First-principles data

CrNaSe2 in R-3m
functional: PET-OMat-S (machine-learned potential)
volume: 21.1 Å³ per atom
expt.: volume 20.50 Å³/atom (300 K, diffraction)

PtCs2Cl6 in Fm-3m
functional: DFT-PBE
volume: 32.8 Å³ per atom
expt.: volume 29.35 Å³/atom (diffraction)

Pb2Au in I4/mcm
functional: DFT-PBE
volume: 26.9 Å³ per atom
expt.: volume 25.13 Å³/atom (diffraction)

ordered In4Se0.5S2.5 in P2/m
functional: DFT (LDA)
volume: 24.3 Å³ per atom

ordered CdSe0.75S0.25 in P-43m
functional: Stillinger-Weber (force field)
volume: 27.0 Å³ per atom

WZn3N4 in Pmn21
functional: rev-vdW-DF2
volume: 12.5 Å³ per atom

NbTaLi2S6 in R3
functional: PET-OMat-S (machine-learned potential)
volume: 20.0 Å³ per atom

theta-Al2O3
functional: rigid-ion Morse (force field)
volume: 8.9 Å³ per atom
expt.: volume 9.37 Å³/atom (diffraction)

K3TeH in Pm-3m
functional: DFT-PBEsol
volume: 29.2 Å³ per atom

Y4P2Se2S in P-42m
functional: PET-MAD-S 1.6 (machine-learned potential)
volume: 31.1 Å³ per atom

CoCuAl2 in Pmn21
functional: EAM (force field)
remark: doubtful: it relaxed to a cell whose proportions differ from the given one's by over 8%
volume: 14.0 Å³ per atom

TaNa2AsO6 in R-3
functional: DFT-PBE
volume: 10.9 Å³ per atom